Simulation summary

Formula, Symmetry, Case, Method, Remark, Volume [A^3/atom], measured
MgAl, P4/mmm, -, DFT-LDA, -, 19, -
BaTiN2, I-42d, at 5 GPa, DFT (r2SCAN), -, 16, -
LaNiCuSi, P-6m2, -, DFT (PBEsol), -, 18, -
NbP2, P6/mmm, -, SCAN, -, 15, -
NaTl3Br4, Cmmm, -, MS1, -, 36, -
CoNi3Mn4, Im-3m, -, MEAM (force field), -, 12, -
3R-MoS2, -, -, GFN1-xTB (tight binding), doubtful: it relaxed to a cell whose proportions differ from the given one's by over 8%, 18, volume = 17.68 Å³/atom (diffraction)
Hf5ZrGa2N2, Amm2, -, r2SCAN+SOC, -, 16, -